Simulation summary

CCl6In4O (R3m, #160)
functional: MS1
remark: doubtful
directionally averaged hole effective mass (harmonic mean): 0.871 m₀

cubic double perovskite AlNbO6Sr2
functional: DFT-PBEsol
average electron effective mass: 0.85 m₀

Cl (Cmce, #64), at a pressure of 6 GPa
functional: HSE06+D3
remark: without LO-TO splitting
highest optical phonon frequency at Γ: 549 1/cm
measured: Cl (Cmce) at ambient pressure: highest zone-centre phonon = 539 cm⁻¹ (Raman spectroscopy)

PbTe2Zn (P3m1, #156)
functional: DFT (LDA)
formation enthalpy: -0.15 eV/atom

ReO3-type F3Sc, -1% strain applied along the [110] axis
functional: hybrid DFT (HSE06)
calculated smallest valence-to-conduction band gap at the same k-point: 9.292 eV

ordered GeSe0.25Te0.75 (Pmc2_1, #26), biaxial ε_∥ = -1.5%, (001) plane
functional: TM
calculated smallest valence-to-conduction band gap at the same k-point: 0.473 eV

CH2ClI (Pna2_1, #33), at a pressure of 4 GPa
functional: PET-MAD-S 1.6+D3(BJ) (machine-learned potential)
remark: without LO-TO splitting
highest optical phonon frequency at Γ: 3211 1/cm

CN4SiSr2 (C2/m, #12), biaxial ε_∥ = -1.6%, (001) plane
functional: HSE06@PBE
calculated energy gap: 2.45 eV

Ge2Ni2Si2Ti5 (P3m1, #156)
functional: PET-OMat-S (machine-learned potential)
volume per atom: 15.4 Å3/atom

BeMnTe2 (I-42d, #122)
functional: DFT-PBEsol
remark: not the ground state
volume per atom: 25.9 Å3/atom

PSe2Sn2 (R-3m, #166), +1.6% strain applied along the [11-20] axis
functional: r2SCAN+D3(BJ)
average transverse strain: -0.467 %

IrNi3Si2 (P-6m2, #187)
functional: hybrid DFT (HSE06)
remark: doubtful: it includes the strain energy of another functional's geometry
formation enthalpy: -0.50 eV/atom